Formula	Symmetry	Functional	Volume [Å3/atom]	expt.
RbAcMo2O8	I4/m	r²SCAN	17	-
rock salt yttrium monosulfide	-	r²SCAN	21	volume = 20.65 Å³/atom (diffraction)
LiSiBO4	C2221	r²SCAN	9	LiSiBO4 (I-4): volume = 9.29 Å³/atom (diffraction)
KBa4Au5	Cmcm	GGA-PBE	34	-
tetragonal pentatantalum trisilicide	-	r2SCAN+rVV10	16	volume = 15.44 Å³/atom (diffraction)
BaHfN2	P4/nmm	r2SCAN+rVV10	18	-
zircon-type thulium vanadate	-	r²SCAN	13	volume = 12.66 Å³/atom (diffraction)
TbOs2Si2	I4/mmm	r²SCAN	17	volume = 16.62 Å³/atom (diffraction)